Q: What does PBEsol give for Al2PAs (P-4m2, #115)?
A: The static permittivity is 11.

Q: What does RPBE give for BaNi2As2 (I4/mmm, #139) (P = 20 GPa)?
A: The density of states within about 0.2 eV of the Fermi level is 0.527 states/eV per atom.

Q: What does MACE-MPA-0 (machine-learned potential) give for CrMnAs2 (Pmc2_1, #26)?
A: The volume is 15 Å³/atom.

Q: What does PBEsol give for Cd3SeTe2 (P-3m1) (at 1.5 GPa)?
A: The change in volume is -2.304 %.

Q: What does rigid-ion Morse (force field) give for Sn2SiGeO8 (Immm, #71) (remark: without LO-TO splitting)?
A: The top optical phonon is 940 cm-1.

Q: What does LAK give for Heusler TiCo2Sn (Fm-3m) (at 1.5 GPa) (remark: doubtful)?
A: The density of states within about 0.2 eV of the Fermi level is 0.185 states/eV per atom.

Task: estimate the HSEsol result for ScBi2FeO6 (R3, #146) (+1.5% strain applied along the [0001] axis) (remark: not the ground state).
Answer: calculated band gap 3.4 eV

Q: What does LDA (VWN) give for scandium orthotantalate (ScTaO4) (P-4m2, #115) (remark: doubtful)?
A: The mean electron mass is 0.64 m_e.

Q: What does PBE give for Ba2SrTi3O9 (Pm, #6) (-0.8% equibiaxial strain in (001))?
A: The hole mass (harmonic mean over directions) is 1.299 m_e, the energy relative to the unstrained cell is 0.782 meV/atom and the mean in-plane stress, positive in tension is -1.150 GPa.

Task: estimate the LDA result for LaIn3 (Pm-3m) (on the lattice of LuIn3) (remark: without LO-TO splitting).
Answer: top optical phonon 187 cm-1

Q: What does RPBE give for SrCdPCl (Pmm2, #25)?
A: The volume is 29 Å³/atom.

Q: What does GFN1-xTB (tight binding) give for WTiSSe3 (P3m1)?
A: The density of states within about 0.2 eV of the Fermi level is 0.263 states/eV per atom, the shear modulus (Hill average) is 16.52 GPa, the Young's modulus (Hill average) is 44.86 GPa, the elastic constant C11 is 132.3 GPa, the elastic constant C12 is 34.65 GPa and the elastic constant C13 is 19.97 GPa.

Task: estimate the AM05 result for Na2TaNbO6 (R3, #146).
Answer: calculated band gap 2.6 eV

When Sr2MnMoO6 (P21/c) is measured, the ordered moment is 4.17 μB (for Mn, 1.8 K, neutron powder diffraction).
Q: What does PBEsol give for cubic double perovskite Sr2MnMoO6 (remark: doubtful: differences from other cells or methods may come from unequal k-meshes, smearings or other settings)?
A: The largest spin moment on one atom is 1.692 μB.

Q: What does PBE+U give for Eu3Ir4Pb4 (I-43m, #217)?
A: The largest spin moment on one atom is 6.760 μB.

Task: estimate the PBE+U result for Ba4MnRe2O12 (R-3m).
Answer: net moment 0.3 μB/atom

Task: estimate the PBE result for Pb2SiGe3 (Cm, #8).
Answer: energy of formation 0.2 eV/atom

Q: What does rSCAN give for B2 potassium iodide ((110) biaxial strain, ε_∥ = +2.4%, ε_⊥ = 0)?
A: The hole mass (harmonic mean over directions) is 0.891 m_e.

Experiment gives CsBr (Pm-3m) at ambient pressure a band gap of 7.3 eV.
Task: estimate the LDA result for B1 caesium bromide (P = 2 GPa).
Answer: calculated band gap 4.6 eV

Q: What does PET-OMAD-S (machine-learned potential) give for ZrMo3N4 (P-3m1)?
A: The volume is 10 Å³/atom.

Task: estimate the MACE-MPA-0 (machine-learned potential) result for Mn2Co3Ni3 (P-4m2, #115) (under uniaxial strain of +2% in the [001] direction, other dimensions fixed).
Answer: energy relative to the unstrained cell 3.845 meV/atom and uniaxial stress, positive in tension 5.329 GPa

Q: What does PBEsol give for Al7GaN8 (P3m1)?
A: The hole mass (harmonic mean over directions) is 0.794 m_e.

Experiment gives GeO2 (P3221) a C11 of 68.1 GPa (single crystal, Brillouin scattering), a C12 of 25.1 GPa (single crystal, Brillouin scattering) and a C13 of 32 GPa (single crystal, Brillouin scattering). Experiment gives GeO2 (amorphous, vitreous) a shear modulus of 18.1 GPa (298 K) and a Young's modulus of 43.3 GPa (298 K).
Task: estimate the LDA result for quartz-type germanium oxide.
Answer: shear modulus (Hill average) 19.81 GPa, Young's modulus (Hill average) 52.17 GPa, elastic constant C11 61.12 GPa, elastic constant C12 34.39 GPa and elastic constant C13 31.53 GPa

Q: What does r²SCAN give for AlBNP (R3m) (remark: without LO-TO splitting)?
A: The top optical phonon is 837 cm-1.